Computed values

compound	symmetry	case	theory	remark	result	experiment
Cs2NiTeO6	P-3m1	at 4 GPa	DFT-PBEsol	-	volume 16.3 Å³/atom	-
Si2C3	#44	at 2 GPa	r2SCAN-L	-	density of states within about 0.2 eV of the Fermi level 0.135 states/eV per atom	-
Ca5P8	#12	+1% biaxial strain in the (001) plane	DFT-HSE06	-	calculated smallest direct gap 1.990 eV; hole mass (harmonic mean over directions) 0.692 m_e; energy relative to the unstrained cell 1.578 meV/atom; mean in-plane stress, positive in tension 1.198 GPa	-
InGaS3	P61	-1.5% uniaxial strain along [0001]	WC	-	mean electron mass 0.22 m_e	-
EuRu2SiP	#107	-	DFT-PBEsol	-	density 8.417 g/cm³; mean distance to the nearest neighbour 2.497 Å; lattice constant a 4.089 Å; lattice constant c 9.752 Å; mean distance from the Eu site to its 22 nearest neighbours 3.378 Å	-
bismuth chromite (BiCrO3)	#161	-	LAK	not the ground state	net moment 0.60 μB/atom	BiCrO3 (C2/c): saturation moment per atom = 0.01 μB (in a saturating field, approximate weak net moment of antiferromagnet, below 120 K)
Ni2AuIn4	R-3m	-	DFT-HSE06	-	calculated band gap 0.00 eV	-
TaNbSe	#99	-	DFT (LDA)	-	density of states within about 0.2 eV of the Fermi level 0.616 states/eV per atom	-
ZnMn2SnO6	#146	no spin	DFT-HSE06	doubtful: it includes the strain energy of another functional's geometry	energy relative to the ferromagnetic start 2576 meV per Mn atom	-
ordered Ga1.5Al1.5P2N	#156	-3.6% biaxial strain in the (11-20) plane	PBE0	-	volume 16.1 Å³/atom	-
Sr2BaAsPO8	R3m	-	DFT-PBEsol	doubtful	hole mass (harmonic mean over directions) 2.307 m_e	-
AuIn2	#140	-	DFT-r2SCAN	-	density 10.64 g/cm³; mean distance to the nearest neighbour 2.922 Å; lattice constant a 6.832 Å; lattice constant c 5.707 Å; mean distance from the Au site to its 10 nearest neighbours 2.935 Å	AuIn2 (Fm-3m): density = 10.3 g/cm³
Ta2VPd9	P4/mmm	-	MVS	-	density of states within about 0.4 eV of the Fermi level 0.824 states/eV per atom; spin polarisation near the Fermi level 56.14 %; largest spin moment on one atom 2.408 μB	-
ordered Cs0.5K0.5CuC2	#123	-	SevenNet-0 (machine-learned potential)	-	energy of formation 0.20 eV/atom	-
TlSe-type In0.5Ga0.5Se	-	started as I4/mcm	DFT (LDA)	-	calculated band gap 0.00 eV	-
RbKHgSb	#216	-	DFT-HSE06	doubtful: it includes the strain energy of another functional's geometry	energy relative to the P-6m2 structure 46.48 meV/atom	-
Pt4AgPdSi2	#8	-	DFT-r2SCAN	-	density of states within about 0.2 eV of the Fermi level 0.339 states/eV per atom	-
RhCu5	#164	-	DFT (LDA)	-	density of states within about 0.2 eV of the Fermi level 0.552 states/eV per atom	-
RuPt6Ni	#123	on the lattice of RuIr6Ni	DFT-HSE06	-	calculated band gap 0.00 eV	-
gallium(II) sulfide (GaS)	#166	-	rev-vdW-DF2	-	hole mass (harmonic mean over directions) 0.374 m_e	-
ordered MgAs0.5P3.5	#1	-3% uniaxial strain along [001]	DFT-HSE06	-	longest distance from Mg to its first shell of neighbours 2.936 Å; mean transverse strain 0.791 %	-
ordered PbCd0.5Zn0.5Se2	#47	-	DFT-PBEsol	-	energy of formation -0.39 eV/atom	-
AgSbS16F6	C2/c	-	r2SCAN+D3(BJ)	-	volume 21.4 Å³/atom	volume = 21.92 Å³/atom (diffraction)
Mg2CrTaN4	#10	-	SevenNet-0 (machine-learned potential)	-	energy of formation -0.92 eV/atom	-
Cu2SiS3	Cc	on the lattice of Cu2SiSe3	PBEsol+D3(BJ)	-	calculated band gap 1.15 eV	unstrained Cu2SiS3 (phase not stated): band gap = 2.56 eV
C13H9BrN2O2S	P21/c	-	HSE06+D3	-	volume 11.2 Å³/atom	volume = 11.37 Å³/atom (294 K, diffraction)
Ca2ScPd4Ge3	#115	-	MACE-MPA-0 (machine-learned potential)	-	elastic constant C44 24.28 GPa; Poisson's ratio (Hill average) 0.367; longitudinal speed of sound in a polycrystal 4.087 km/s; transverse speed of sound in a polycrystal 1.874 km/s; elastic Debye temperature 232.7 K	-
BaYSe2H	#123	on the lattice of BaYSe2F	DFT-PBEsol	-	calculated smallest direct gap 1.740 eV	-
HfCr4In3	#123	-	DFT (LDA)	-	density of states within about 0.2 eV of the Fermi level 0.727 states/eV per atom; spin polarisation near the Fermi level -46.11 %; largest spin moment on one atom 3.020 μB	-
TlBiF6	#148	-	HSE06+BSE	-	binding energy of the lowest direct exciton 1.361 eV; energy of the lowest bright exciton 1.624 eV	-
L1₂-ordered Pt3Ag	-	-0.5% uniaxial strain along [110]	WC	doubtful	density of states within about 0.2 eV of the Fermi level 0.944 states/eV per atom	-
Sr5Ca	P4/mmm	-	DFT-HSE06	-	calculated band gap 0.00 eV	-